DFT results

1. Sc3InN4 (#13): HSE06 computed Eg 2.2 eV
2. W2MoSi6 (#21): SCAN computed Eg 0.2 eV
3. Ge7C (11-20) (#156), 7.6 Å film: PBEsol computed Eg 0.2 eV
4. rutile TiO2: r2SCAN computed Eg 2.2 eV [experiment: band gap = 3.0 eV (rutile, bulk)]
5. CdZnTe2 (110) (#122), 8.9 Å film: HSE06 computed Eg 2.5 eV
6. W3GeSi5 (010) (#44), 4.9 Å film: PBE computed Eg 0.0 eV
7. LiGaO2 (P41212): HSE06@PBE computed Eg 5.0 eV [experiment: LiGaO2 (orthorhombic, Pna21): band gap = 5.6 eV]
8. akimotoite (MgSiO3) (#148), (10-11) face, 7.9 Å film: PBE0@PBE computed Eg 5.6 eV [experiment: bulk MgSiO3 (enstatite, Pbca): band gap = 8.8 eV (300 K, normal-incidence specular reflectance)]
9. VNbO4 (#65): r2SCAN computed Eg 0.0 eV
10. Sn2SSe, sheet: PW91 computed Eg 1.0 eV
11. LiVOS (#160): PBEsol computed Eg 0.0 eV
12. B20 CoSi (001), 17.7 Å film: PBE computed Eg 0.0 eV
13. WTe2 (#31), two-dimensional structure, 3 layers: PBE computed Eg 0.0 eV [experiment: WTe2 (1T' monolayer, Pmn21): band gap = 0.06 eV (monolayer, film, ARPES)]
14. CoZnOS (11-20) (#156), 6.9 Å film: PBEsol (remark: doubtful: the gap is so narrow that the bands may be crossed or inverted) computed Eg 0.0 eV
15. BeZnSeTe (#156): RPBE computed Eg 1.3 eV
16. Co3Ru (P63/mmc), (0001) surface, 8.0 Å film: PBEsol computed Eg 0.0 eV